DFT results

polar o-ZrO₂ with 6.25% of the cations replaced by Ce, (001) thin film under -1% biaxial strain, one quasirandom Zr₃₀Ce₂O₆₄ supercell
functional: r²SCAN
remark: not checked against measurements
lattice parameter a: 5.252 Å
b lattice parameter: 5.047 Å
c lattice parameter: 5.158 Å

polar orthorhombic (Pca21) ZrO2 with Al on 12.5% of the cation sites and compensating vacancies on 3.12% of the O sites, stress-free, one quasi-random Zr28Al4O62 cell
functional: r2SCAN+rVV10
remark: not checked against measurements; the polar phase is strongly distorted
lattice parameter a: 5.243 Å
b lattice parameter: 5.027 Å
c lattice parameter: 5.060 Å

sphalerite-structure AlN:(Ca,Zr) with 12.5 at.% Ca and 12.5 at.% Zr relative to all cations, zero pressure, one Al₃₆Ca₆Zr₆N₄₈ SQS
functional: PBEsol
remark: not checked against measurements
lattice parameter a: 4.551 Å

L10 PdZn [#123]
functional: PBEsol
lattice parameter a: 2.8604 Å
unit-cell parameter c: 3.3501 Å
experiment: a = 2.899, c = 3.346 Å (diffraction)

Ruddlesden-Popper phase Sr₅Ti₄O₁₃, (001) film at 0% biaxial strain, space group Ccce, the ideal Ruddlesden-Popper cell's axes a ≤ b
functional: LDA
remark: not checked against measurements
lattice parameter a: 3.848 Å
b-axis lattice constant: 3.848 Å
unit cell parameter c: 35.519 Å
V_cell/Z: 262.95 Å^3
average bond angle at the anions bridging octahedra: 174.7 deg

ZB ZnO containing 4.17% beryllium (cation basis), zero pressure, one Zn₄₆Be₂O₄₈ SQS
functional: r2SCAN+rVV10
remark: not checked against measurements
lattice parameter a: 4.506 Å

polar o-HfO₂ co-doped on the cation sublattice with La (3.12%) and Nb (3.12%), zero pressure, one Hf₃₀LaNbO₆₄ SQS
functional: LDA
remark: not checked against measurements
lattice parameter a: 5.194 Å
b lattice parameter: 4.996 Å
c lattice parameter: 5.015 Å

perovskite KNbO3, stress-free, space group R3m, pseudocubic axes a ≤ b ≤ c
functional: PBEsol
remark: one mode may be slightly unstable
lattice parameter a: 4.005 Å
b-axis lattice constant: 4.005 Å
unit cell parameter c: 4.005 Å
V_cell/Z: 64.23 Å^3

wurtzite GaN doped with 4.17% B on the cation sites, (0001) thin film under +2% biaxial strain, one quasirandom Ga₄₆B₂N₄₈ supercell
functional: LDA
remark: not checked against measurements
lattice parameter a: 3.189 Å
c lattice parameter: 5.051 Å

Ru₄Al₃B₂ [#123]
functional: r²SCAN
lattice parameter a: 8.486 Å
unit-cell parameter c: 2.925 Å

polar orthorhombic (Pca21) ZrO2 with Si on 6.25% of the cation sites and uncompensated vacancies on 3.12% of the O sites, stress-free, one quasi-random Zr30Si2O62 cell
functional: r²SCAN
remark: not checked against measurements
lattice parameter a: 5.283 Å
b lattice parameter: 5.051 Å
c lattice parameter: 5.062 Å

anatase (TiO₂)_8 containing 4 substitutional Te at Ti positions, stress-free P1 structure, one SQS configuration, indexed on the ideal anatase cell with a ≤ b
functional: PBEsol
remark: not checked against measurements; the anatase cell is partly reconstructed; functionals give different forms of the anatase cell
lattice parameter a: 3.636 Å
b-axis lattice constant: 3.945 Å
unit cell parameter c: 11.572 Å
V_cell/Z: 41.04 Å^3
maximum deviation from 90° of the angles between lattice vectors: 7.5 deg

(111) SrTiO₃/LaAlO₃ perovskite SL, 3/1 cation-plane stacking, zero stress, P1 symmetry, pseudocubic a ≤ b ≤ c
functional: LDA
remark: not checked against measurements
lattice parameter a: 3.817 Å
b-axis lattice constant: 3.817 Å
unit cell parameter c: 3.847 Å
V_cell/Z: 56.04 Å^3
average bond angle at the anions bridging octahedra: 170.0 deg
maximum deviation from 90° of the angles between lattice vectors: 0.1 deg

layered hexagonal (held flat) Al0.75Sc0.25N with La on 16.7% of the cation sites, clamped to the wurtzite phase's (0001) plane at +2% biaxial strain, one quasi-random Al28Sc12La8N48 cell
functional: r2SCAN+rVV10
remark: not checked against measurements
lattice parameter a: 3.431 Å
c lattice parameter: 4.749 Å

In-doped wurtzite AlN with In on 16.7% of cation sites, confined to alternate (0001) planes, fully relaxed Al₄₀In₈N₄₈ supercell
functional: r²SCAN
remark: not checked against measurements
lattice parameter a: 3.176 Å
c lattice parameter: 5.120 Å

polar orthorhombic (Pca21) ZrO2 with Ti on 6.25% of the cation sites, (111) film at +2% biaxial strain, one quasi-random Zr30Ti2O64 cell
functional: PBEsol
remark: not checked against measurements
lattice parameter a: 5.310 Å
b lattice parameter: 5.065 Å
c lattice parameter: 5.081 Å

Hf₀.₅Zr₀.₅O₂:Zn (Pca2₁, 3.12% cation-site substitution, 1.56% of O sites vacant for charge balance), (001) thin film under -2% biaxial strain, one quasirandom Zr₁₆Hf₁₅ZnO₆₃ supercell
functional: r2SCAN+rVV10
remark: not checked against measurements
lattice parameter a: 5.138 Å
b lattice parameter: 4.937 Å
c lattice parameter: 5.144 Å

polar orthorhombic (Pca21) ZrO2 with Ga on 12.5% of the cation sites and compensating vacancies on 3.12% of the O sites, (001) film at 0% biaxial strain, one quasi-random Zr28Ga4O62 cell
functional: PBEsol
remark: not checked against measurements; the polar phase is strongly distorted
lattice parameter a: 5.249 Å
b lattice parameter: 5.036 Å
c lattice parameter: 5.069 Å

(111) SrTiO₃/SrSnO₃ perovskite SL, repeat unit of 1 + 1 cation layers, cell fully relaxed in P21/c, pseudocubic a, b, c from shortest to longest
functional: LDA
remark: not checked against measurements
lattice parameter a: 3.923 Å
b-axis lattice constant: 3.933 Å
unit cell parameter c: 3.933 Å
V_cell/Z: 60.70 Å^3
average bond angle at the anions bridging octahedra: 162.3 deg
maximum deviation from 90° of the angles between lattice vectors: 0.2 deg

rock salt Al0.83Sc0.17N with compensating vacancies on 4.17% of the cation sites and compensating vacancies on 4.17% of the N sites, zero pressure, one Al₃₈Sc₈N₄₆ SQS
functional: LDA
lattice parameter a: 4.105 Å

γ-MoC [#187]
functional: PBEsol
lattice parameter a: 2.892 Å
unit-cell parameter c: 2.805 Å
experiment: a = 2.898, c = 2.809 Å (γ, hexagonal, possibly oxygen-stabilised)

vacancy-compensated Mg-doped wurtzite GaN (Mg on 12.5% of cation sites, vacancies on 4.17% of N sites), zero pressure, one Ga₄₂Mg₆N₄₆ SQS
functional: r2SCAN+rVV10
remark: not checked against measurements
lattice parameter a: 3.210 Å
c lattice parameter: 5.204 Å

NiAs-type PtPb
functional: r²SCAN
lattice parameter a: 4.3225 Å
unit-cell parameter c: 5.5206 Å
experiment: a = 4.26 Å (NiAs type)

polar orthorhombic (Pca21) HfO2 with V on 6.25% of the cation sites and N on 3.12% of the anion sites, stress-free, one quasi-random Hf30V2O62N2 cell
functional: PBEsol
remark: not checked against measurements
lattice parameter a: 5.237 Å
b lattice parameter: 5.000 Å
c lattice parameter: 5.032 Å